Calculated properties

At the DFT-PBEsol level, PdK₂Se₂ in Cmc2₁, no. 36 shows a bulk modulus of 30 GPa. According to DFT-r2SCAN, Ga₂CuSc in Cmcm, no. 63 has a bulk modulus of 105 GPa. According to EAM (force field), Pt₃Mo in R-3m, no. 166 has a bulk modulus of 233 GPa. At the B3LYP level, HfSn₂O₄ in P4₂/mbc, no. 135 shows a bulk modulus of 58 GPa. According to SevenNet-l3i5 (machine-learned potential), HgMg₂SSe₂ in Cmc2₁, no. 36 has a bulk modulus of 46 GPa. At the PET-OMat-S (machine-learned potential) level, Ca₂BO₃F in R-3c, no. 167 shows a bulk modulus of 52 GPa. According to DFT-r2SCAN, Sn₅RuSc in P4/mmm, no. 123 has a bulk modulus of 83 GPa. According to DFT-PBEsol, AlFeHf₂ in P4/mmm, no. 123 has a bulk modulus of 135 GPa. At the PET-MAD-S 1.6 (machine-learned potential) level, CdAg₂SiS₂Se₂ in C2, no. 5 shows a bulk modulus of 52 GPa. At the PET-MAD-S 1.6 (machine-learned potential) level, PdTe2 in Pa-3 shows a bulk modulus of 66 GPa. Experiment gives PdTe2 (trigonal layered CdI2-type, P-3m1) a bulk modulus of 62.9 GPa (powder, 300 K, high-pressure XRD). According to PET-OMat-S (machine-learned potential), Sc4As2SbSe in P2/m has a bulk modulus of 77 GPa. At the MACE-MPA-0 (machine-learned potential) level, Co₃ZrHf₂ in P4/mmm, no. 123 shows a bulk modulus of 136 GPa.